Simulation summary

| Formula | Symmetry | System | measured | Method | Remark | Result |
|---|---|---|---|---|---|---|
| KLi3PbO4 | P-1, #2 | - | volume = 12.34 Å³/atom (diffraction) | MACE-MPA-0 (machine-learned potential) | - | V/N 12.9 Å^3/atom |
| CoPt3Al6 | P3m1, #156 | neutral cobalt on the aluminum site (CoAl) (site 4 of 6), vs. pure elements, 30 atoms/cell | - | SevenNet-l3i5 (machine-learned potential) | - | E_form 1.87 eV |
| GeSi5 | C2/m, #12 | phosphorus at the silicon position (PSi) (site 2 of 5), site fraction 1/30 | - | LDA | doubtful: it includes the strain energy of another functional's geometry | ΔE_sub 0.03 eV |
| Sc2InGaN4 | Cmmm, #65 | - | - | LDA | - | computed band gap 0.36 eV |